compound  symmetry  case  theory  computed minimum direct band gap [eV]  experiment
LiF(1 1 0) surface  -  d_slab = 10.1 Å  r²SCAN  6.948  bulk LiF (Fm-3m): band gap 14.4 eV
PbSnTe2  R-3m  -  HSE  0.591  -
SnGeSSe3  Cm  2D sheet, 2L  HSE06@PBE  0.943  -
HfGeO4  Cmmm  (100) surface, 9.7 Å film  GGA-PBE  0.632  -
Ga2AlP3(1 0 0) surface  I-4m2  d_slab = 5.8 Å  HSE06@PBE  1.378  -
GeSc2SeTe3  Imm2  -  HSE  1.047  -
KAlF4(1 0 0) surface  I-4m2  d_slab = 7.3 Å  HSE06@PBE  8.578  -
InGaTe2  P6_3mc  -  HSE06@PBE  0.834  -
Mg2Ge3O8(1 0 0) surface  C2/m  d_slab = 9.7 Å  GGA-PBEsol  3.542  -
wurtzite ZnS(11-20) surface  -  d_slab = 7.7 Å  GGA-PBE  2.642  bulk ZnS (2H, P63mc): band gap 3.89 eV
PbSb2O6-type CaSb2O6  P-31m  -  PBE+D3(BJ)  3.190  -
In2NP(11-20) surface  P3m1  d_slab = 5.8 Å  r²SCAN  0.879  -
AlN  P-6m2  2D sheet, 4L  HSE06@PBE  4.134  AlN (F-43m): smallest direct gap 5.93 eV (film, spectroscopic ellipsometry)
InGa2AlSb4  R3m  -  HSE  0.584  -
ilmenite-type ZnSnO3(10-11) surface  -  d_slab = 8.9 Å  PBE0@PBE  3.484  bulk ZnSnO3 (R-3): optical gap 3.7 eV (at an unstated temperature, by optical absorption)
alpha-cristobalite-like CO2(0 0 1) surface  P4_12_12  d_slab = 7.0 Å  HSE  7.652  -